BaHgSe2 (space group Pmc21) by AM05 -> ΔEf -1.17 eV per atom
orthorhombic PdTi martensite by GGA-PBE -> ΔEf -0.54 eV per atom
trigonal antimony triiodide by r2SCAN+D3 -> ΔEf -0.37 eV per atom [experiment: formation enthalpy -24 kcal/mol, or -0.26 eV/atom (298 K)]
Ni2Si (space group Pnma) by revPBE+D3 -> ΔEf -0.69 eV per atom [experiment: formation enthalpy -132 kJ/mol]
β-NbPt₃ by GGA-PBE -> ΔEf -0.67 eV per atom
Al₂Fe₃Si₄ (space group #63) by vdW-DF-cx -> ΔEf -0.47 eV per atom
BiO(IO3) (space group Pca21) by B3LYP -> ΔEf -0.64 eV per atom
titanium tin carbide MAX phase by r2SCAN+rVV10, corrected for spin-orbit coupling -> ΔEf -0.84 eV per atom
Ba₄NaO₁₂Sb₃ (space group #229) by RPBE -> ΔEf -1.92 eV per atom
CuSiO₃·H₂O (space group #148) by HSE -> ΔEf -1.67 eV per atom [experiment: formation enthalpy -324.8 kcal/mol for CuSiO3(H2O) (dioptase)]
alpha-AuTi by revTPSS -> ΔEf -0.44 eV per atom
orthorhombic SrPbO3 (space group Pnma) by LDA -> ΔEf -2.05 eV per atom [experiment: formation enthalpy -949.4 kJ/mol, or -1.968 eV/atom (powder, 298.15 K, isoperibol solution calorimetry in 6M HCl)]
zinc-blende beryllium selenide by r2SCAN0 -> ΔEf -1.02 eV per atom
ZnSO4·7H2O (space group P212121) by revTPSS -> ΔEf -0.98 eV per atom [experiment: formation enthalpy -3078.5 kJ/mol for ZnSO4(H2O)7 (goslarite, 298 K)]
zircon-type ytterbium orthovanadate by r2SCAN+D4 -> ΔEf -3.12 eV per atom
tetraiodosilane (space group #205) by LDA -> ΔEf -0.30 eV per atom [experiment: formation enthalpy -189.5 kJ/mol (298 K)]
K2AgIn3Se6 (space group C2/c) by HSE06+D3 -> ΔEf -0.88 eV per atom
vysotskite (palladium(II) sulfide) (space group #84) by optB86b-vdW -> ΔEf -0.41 eV per atom [experiment: formation enthalpy -75 kJ/mol, or -0.389 eV/atom]
Pd2In3 (space group P-3m1) by vdW-DF3-opt2 -> ΔEf -0.46 eV per atom [experiment: formation enthalpy -276.2 kJ/mol (powder, 320 K, liquid-tin solution calorimetry)]
cesium hexafluorohafnate (space group #164) by r2SCANh -> ΔEf -3.75 eV per atom
Cs₂HgS₈Sn₃ (space group #19) by BEEF-vdW -> ΔEf -0.64 eV per atom
anglesite (PbSO4) (space group Pnma) by B3LYP -> ΔEf -1.48 eV per atom [experiment: formation enthalpy -920 kJ/mol, or -1.59 eV/atom (orthorhombic)]
layered perovskite distrontium ruthenate (space group #139) by r2SCAN+D4 -> ΔEf -2.39 eV per atom
scheelite calcium tungsten oxide by revTPSS -> ΔEf -2.61 eV per atom [experiment: formation enthalpy -1645.2 kJ/mol, or -2.8419 eV/atom (scheelite, 298.15 K)]